formula & space group & system & theory & remark & result & experimental value \\
\hline
TiTa₅Ru₆ & P2/m, #10 & at 6 GPa & DFT-PBEsol & - & volume 15.0 Å^3/atom & - \\
ordered InP₀.₅Sb₀.₅ & P3m1, #156 & - & DFT-PBE & doubtful & DOS near EF (about ±0.2 eV) 0.052 states/eV per atom & - \\
Zn₂Ga₂O₅ & P6₃/mmc, #194 & with the lattice vectors of Zn₂In₂O₅ & DFT-PBE & doubtful & hole conductivity effective mass (directional harmonic mean) 2.671 m0 & - \\
Pb₃Ge₁₃ & P3m1, #156 & shear strain of +0.75% between the [11̄00] and [0001] directions & DFT-PBE & - & theoretical bandgap energy 0.00 eV & - \\
NiCo₂As₂Cl₂ & Cm, #8 & - & DFT-PBE & - & DOS near EF (about ±0.4 eV) 0.679 states/eV per atom & - \\
AlB₂N₃ & P6̄m2, #187 & - & PBE+D3(BJ) & doubtful & volume 10.5 Å^3/atom & - \\
MnPtP & P6̄2m, #189 & - & rev-vdW-DF2 & - & magnetization M 1.01 μ_B/atom & - \\
ordered SnS₀.₅Se₀.₅ & Cm, #8 & - & DFT-PBE & - & theoretical bandgap energy 0.57 eV & - \\
HfNbV₂O₈ & C2/m, #12 & biaxial ε∥ = -1.2%, (100) plane & PET-OMat-S (machine-learned potential) & - & strain energy 2.733 meV/atom; ⟨σ∥⟩ (tension positive) -3.254 GPa & - \\
Ge₂SbGaS₅ & P3m1, #156 & - & rev-vdW-DF2 & - & formation enthalpy -0.42 eV atom⁻¹ & - \\
GeSc₂Te₄ & I4̄m2, #119 & - & SCAN & doubtful: it includes the strain energy of another functional's geometry & formation enthalpy -0.89 eV atom⁻¹ & - \\
ZrS₂ & P3̄m1, #164 & biaxial ε∥ = -1.5%, (0001) plane & DFT-PBEsol & - & mean electronic dielectric constant ε∞ 11.29 & unstrained ZrS2 (P-3m1): electronic permittivity = 9.23 (in the basal plane, infrared reflectivity) \\
Nb & - & - & DFT-r2SCAN & - & volume 18.3 Å^3/atom & volume = 18.07 Å³/atom (diffraction) \\
CdTi₄P₄S & I4/mmm, #139 & at 16 GPa & DFT-PBE & - & DOS near EF (about ±0.2 eV) 0.574 states/eV per atom & - \\
MoSSe & P-6m2 & +1% uniaxial strain along [0001], other dimensions held & GFN1-xTB (tight binding) & doubtful: it relaxed to a cell whose proportions differ from the given one's by over 8% & lowest optical phonon frequency at Γ (imaginary shown as negative) 17.28 1/cm & - \\
K₂AgFeF₆ & Fm3̄m, #225 & -2% axial strain in the [111] direction & DFT-PBE & not the ground state; doubtful & hole conductivity effective mass (directional harmonic mean) 1.170 m0 & - \\
LiFe₆Ge₄ & R3̄m, #166 & (0001) in-plane biaxial strain of +1.5%, no out-of-plane cell relaxation & DFT-PBEsol & doubtful: the average over energy may be far from the value at the Fermi level itself, and can even change the other way & DOS near EF (about ±0.4 eV) 0.773 states/eV per atom; spin polarization near the Fermi level -40.98 % & - \\
ordered Sc₀.₅Al₀.₅N & P4/mmm, #123 & biaxial ε∥ = -2%, (110) plane & DFT-PBE & - & theoretical bandgap energy 0.63 eV & - \\
ReMnAl₂Pb₂ & P4̄m2, #115 & with the lattice vectors of ReMnAl₂Sn₂ & DFT-PBEsol & - & DOS near EF (about ±0.2 eV) 0.362 states/eV per atom; spin polarization near the Fermi level -35.23 %; highest spin moment of any atom 2.658 μ_B & - \\
cubic CdF₂ & - & -1.5% axial strain in the [110] direction & DFT-PBEsol & doubtful & hole conductivity effective mass (directional harmonic mean) 2.744 m0 & - \\
GeHf₂N₄ & Pm, #6 & - & DFT-PBE & - & volume 15.5 Å^3/atom & - \\
Ca₄AsI₅ & I4/mmm, #139 & - & HSE06@PBE & - & theoretical minimum vertical band gap 2.890 eV & - \\
CaPbS₂ & P4/mmm, #123 & - & PET-OMAD-S (machine-learned potential) & - & Hill shear modulus 31.32 GPa; E_Hill 79.32 GPa; elastic stiffness constant C11 96.90 GPa; elastic stiffness constant C12 54.03 GPa; elastic stiffness constant C13 17.43 GPa; elastic stiffness constant C33 137.2 GPa & - \\
Ga₃Al₃P₅As & P3m1, #156 & - & rSCAN & doubtful: it includes the strain energy of another functional's geometry & formation enthalpy -0.61 eV atom⁻¹ & - \\
ordered Mg₀.₅Zn₀.₅GeO₃ & R3, #146 & - & mBJ & - & theoretical minimum vertical band gap 4.643 eV & - \\
wurtzite-derived MgGeN₂ & - & +1% axial strain in the [010] direction & DFT-PBEsol & - & effective mass of electrons 0.24 m0 & - \\
ordered Mg₀.₅Zn₀.₅O & Pmn2₁, #31 & +3% axial strain in the [010] direction & HSE06@PBE & - & theoretical minimum vertical band gap 3.415 eV & Mg0.5Zn0.5O (alloy, P63mc): band gap = 4.5 eV (film) \\
TiTaSi₂ & P4/mmm, #123 & - & r2SCAN+rVV10 & - & DOS near EF (about ±0.2 eV) 0.538 states/eV per atom; mean Fermi velocity ⟨vF⟩ 4.589 10⁵ m/s & - \\
Li5Cl4Br & I4/mmm & at 4 GPa & DFT-PBEsol & - & unit-cell parameter a 3.525 Å; length of lattice vector c 24.85 Å; theoretical density 2.759 g/cm^3; average distance from each atom to its closest neighbor 2.435 Å; shortest Li–neighbor distance in the first coordination shell 2.407 Å; first-shell Li bond distance (max.) 2.595 Å & - \\
CrO₃ & Ama2, #40 & +3% axial strain in the [100] direction & r2SCAN+D3(BJ) & - & strain energy 3.622 meV/atom; tension-positive uniaxial stress 2.961 GPa & - \\
LiCdC12 & P6/mmm & - & PET-OMAD-S (machine-learned potential) & - & lowest optical phonon frequency at Γ (imaginary shown as negative) -27.59 1/cm & - \\
LaYAl2O6 & I-42m & at 4 GPa & DFT-PBEsol & - & ΔV/V -1.852 % & - \\